First-principles data

cubic InN by PBE (remark: without LO-TO splitting) → maximum zone-center phonon frequency (no LO-TO splitting) 436 cm-1 [measured: InN (F-43m): highest zone-centre phonon = 457 cm⁻¹ (film, Raman scattering)]
Ge2BiSb3Te8 (space group Cm), under uniaxial strain of +3% in the [010] direction by r2SCAN → cell volume per atom 31.3 Å³ per atom
Li4SrSe2Br2 (space group P4/mmm), at the lattice parameters of Li4SrSe2I2 by PBEsol+SOC → calculated Eg^dir 2.394 eV
NbZrTi2O8 (space group I-4m2) by PBE (remark: doubtful) → density of states within about 0.4 eV of the Fermi energy 0.316 states/eV per atom